{"compound": "Sc2S3", "space_group": "R-3", "system": "neutral Sc vacancy (site 1 of 3), 30-atom cell", "method": "hybrid DFT (HSE06)", "remark": "doubtful: a missing or small moment may come from starting with too little spin, or none", "theoretical largest eigenvalue gap in the neighborhood of the Fermi level [eV]": 2.121, "measured": "undoped Sc2S3 (Fddd): band gap = 2.53 eV (powder, diffuse reflection spectroscopy)"}